| crystal | space group | system | expt. | functional | remark | calculated Eg [eV] |
|---|---|---|---|---|---|---|
| (112̄0)-oriented layered LiMoO₂ surface | R3̄m | 5.5 Å film | - | PBEsol | doubtful: the gap is so narrow that the bands may be crossed or inverted | 0.14 |
| KRbSn₂O₃ | R3̄m | - | - | SCAN | - | 1.35 |
| Na₄MgTe₂BrCl | I4mm | - | - | HSE06@PBE | - | 1.30 |
| La2Pt4Ga3Al3 | P6/mmm | - | - | PBEsol | - | 0.00 |
| brucite H2MgO2 | P-3m1 | sheet, 2 layers | - | LDA | - | 3.97 |
| caesium iodide (CsI) | - | (001) thin film, about 12 Å thick | - | HSE06@PBE | - | 4.78 |
| (110)-oriented zinc-blende gallium monophosphide surface | - | 9.6 Å film | bulk GaP (zincblende, F-43m): band gap 2.25 eV (300 K) | HSE06@PBE | - | 1.58 |
| (0001)-oriented PbTi₃ surface | P6₃/mmc | 7.0 Å film | - | rSCAN | - | 0.00 |
| copper antimony disulphide (CuSbS₂) | Pmn2₁ | - | CuSbS2 (phase not stated): band gap 1.55 eV (300 K, indirect, optical absorption) | PBE | - | 0.00 |
| ZrSSe | P6₃mc | ultrathin sheet, 1 layer | ZrSSe (P-3m1): band gap 1.46 eV (single crystal, n-type, approximate) | LDA | - | 0.78 |
| BiSb₃Te₆ | Pm | ultrathin sheet, 2 layers | bulk BiSb3Te6 (alloy, R-3m): band gap 0.17 eV (FTIR absorption edge) | HSEsol | - | 0.63 |
| TaNbV₂O₁₀ | Pm | - | - | PBE+U | - | 1.38 |